Computed values

Calculations on La3Ir2 [R-3] with DFT (PBEsol) yield a lattice constant a of 8.813 Å and a lattice constant c of 17.08 Å.
Calculations on Mg4Te3Se [Pm-3m] with DFT (PBEsol) yield a volume of 24.5 Å³/atom.
Calculations on AgCu [R-3m, #166] with MS0 yield a density of states within about 0.4 eV of the Fermi level of 0.280 states/eV per atom.
Calculations on tungsten on the niobium site in β-W-type Nb3In (1/24 substitution) with BEEF-vdW (remark: doubtful: it includes the strain energy of another functional's geometry) yield a substitution energy of 0.59 eV.
With hybrid DFT (HSE06), we obtain for the (101) surface of FeNi5 [P4/mmm] (11.9 Å film) (remark: doubtful: the cells may be in different spin or electronic states, so their differences needn't come from the stated change) a net moment of 1.22 μB/atom.
With DFT (LDA), we obtain for Cu2CdSiS4 [I-42m, #121] a volume of 18.3 Å³/atom. Measurements on Cu2CdSiS4 (Pmn21) find a volume of 19.24 Å³/atom (diffraction).
With DFT (PBEsol), we obtain for the (110) surface of MgZr2Mo [P4/mmm] (7.2 Å film) a work function of 4.14 eV.
Calculations on the (100) surface of WRh3 [Pmmn] (10.8 Å film) with r2SCAN+SOC yield a work function of 5.09 eV.
With hybrid DFT (HSE06), we obtain for Hg4SeSTe2 [C2, #5] a theoretical band gap of 0.00 eV.
With DFT (r2SCAN), we obtain for nickel on the copper site in stannite Cu2CdSnSe4 [I-42m, #121] (1/8 substitution) a substitution energy of 0.57 eV.
With TASK, we obtain for phosphorus on the sulfur site in GaSF [Pnnm, #58] (1/8 substitution) a net spin moment of the cell of 1 μB and a largest spin moment on one atom of 0.454 μB.
With optB88-vdW, we obtain for the neutral scandium vacancy (next to 1 As and 5 S) in Sc4AsS3 [I4/mmm, #139] (supercell size: 32 atoms, reference: pure elements) (remark: doubtful: it includes the strain energy of another functional's geometry) a defect formation energy of 1.63 eV.
Calculations on a neutral Zn-on-Sb antisite in SrZn3Sb3 [R-3] (28-atom cell) with HSE12s yield a density of states within about 0.4 eV of the Fermi level of 0.190 states/eV per atom.
With DFT (PBEsol), we obtain for a (101) film of Ti3Ir2Pt (film thickness ca. 11 Å, Miller indices {301} in the underlying tetragonal lattice, Co substitution at the outermost Ir positions) a net moment of 0.05 μB/atom.
Calculations on a sheet of Hf3SnS8 [P2/m, #10] (number of layers: 1) with r2SCAN+D3(BJ) yield a mean electron mass of 0.34 m_e.
With r2SCAN-L, we obtain for silicon on the oxygen site in alpha-BeO (1/24 substitution) a net spin moment of the cell of 2 μB and a largest spin moment on one atom of 0.542 μB.
Calculations on the neutral antimony vacancy (next to 3 Sc and 3 Y) in Y5Sc3Sb8 [R-3m, #166] (supercell size: 32 atoms, reference: pure elements) with hybrid DFT (HSE06) (remark: doubtful: it includes the strain energy of another functional's geometry) yield a defect formation energy of 3.37 eV.
Calculations on a neutral La-on-Ba antisite in BaLa3Ag4 [P4/mmm] (32-atom cell) with DFT (PBEsol) yield a density of states within about 0.4 eV of the Fermi level of 1.027 states/eV per atom.
Calculations on iron on the tin site in CdSnPSb [I212121, #24] (1/8 substitution) with rMS-RPBEl yield a net spin moment of the cell of 4.074 μB and a largest spin moment on one atom of 3.259 μB.
With hybrid DFT (HSE06), we obtain for BaPbCl4(101) surface [P4/mmm, #123] (8.2 Å thick film) a theoretical smallest direct gap of 4.782 eV.
With DFT (PBEsol), we obtain for LaPrAg2O5 [Cm, #8] a density of 7.452 g/cm³, a mean distance to the nearest neighbour of 2.148 Å, a lattice constant a of 12.55 Å, a lattice constant b of 4.171 Å, a lattice constant c of 5.176 Å and a β of the conventional cell of 108.8 °.
With DFT (r2SCAN), we obtain for SrZnGa(010) surface [Imm2, #44] (11.3 Å thick film) a surface energy of 0.88 J/m2.
Calculations on Sb substituting for Ga (site 1 of 2) in hexagonal Ga2S3 [P61] (1 in 12) with DFT (PBEsol) yield a theoretical widest gap near the Fermi level of 1.555 eV and a theoretical gap between filled and empty levels of 1.555 eV. As measured, undoped Ga2S3 (Cc) has a band gap of 3.2 eV.
Calculations on the (100) surface of Pd2Au8Al [C2/m] (20.7 Å film) with HSEsol yield a density of states within about 0.2 eV of the Fermi level of 0.301 states/eV per atom.